First-principles data

formula	symmetry	theory	result	experiment
orthorhombic In2S3	Pbam	r²SCAN+rVV10	volume 23.9 Å³ per atom	In2S3 (R-3c): volume = 21.83 Å³/atom (diffraction)
tetragonal Ru2HfSb	P4/mmm	r2SCAN	permittivity at 633 nm (ε1) 19; permittivity at 633 nm (ε2) 18	-
Cs3AgHg2Cl8	P-3m1	r²SCAN+rVV10 shifted to the HSE06 gap	calculated onset above band gap 0.34 eV; onset of direct absorption at 10 per μm 3.67 eV; direct absorption at 589 nm 0.00 per μm; efficiency of an ideal solar cell 0.5 μm thick by direct absorption 4.0 %	-
cubic Gd3MgO	Pm-3m	r2SCAN	volume 23.4 Å³ per atom	-
TiTa2W3	P4/mmm	r2SCAN	bulk modulus 235 GPa	-
trigonal BaCuIO6	P312	r²SCAN shifted to the HSE06 gap	refractive index at 589 nm (across c) 2.23; refractive index at 589 nm (along c) 1.96	-
Nb2Co	I4/mcm	r2SCAN	permittivity at 633 nm (ε1) -5.7; permittivity at 633 nm (ε2) 33	-
trigonal Cs2LiMnBr6	P-3m1	r²SCAN+U+rVV10	mean Bader basin volume (Cs) 37.0 Å³; mean Bader basin volume (Li) 3.7 Å³; mean Bader basin volume (Mn) 10.8 Å³; mean Bader basin volume (Br) 36.2 Å³	-
monoclinic Zr2CoPd	C2/m	r2SCAN	states at the Fermi level per eV per atom of its element (Zr 4d) 0.60; states at the Fermi level per eV per atom of its element (Co 3d) 0.29; states at the Fermi level per eV per atom of its element (Pd 4d) 0.088	-
tetragonal Zr2RuRh	P4/mmm	r2SCAN	calculated band gap 0.00 eV	-
Sr5AuP	P21/m	r2SCAN	magnetisation 0.016 T; spin polarisation at Fermi level 12 %	-
Sr2RhTaO6	I4/m	r²SCAN shifted to the HSE06 gap	onset of direct absorption at 1 per μm 3.49 eV; calculated onset above band gap 0.46 eV; onset of direct absorption at 10 per μm 4.35 eV; direct absorption at 589 nm 0.00 per μm; efficiency of an ideal solar cell 0.5 μm thick by direct absorption 1.4 %	-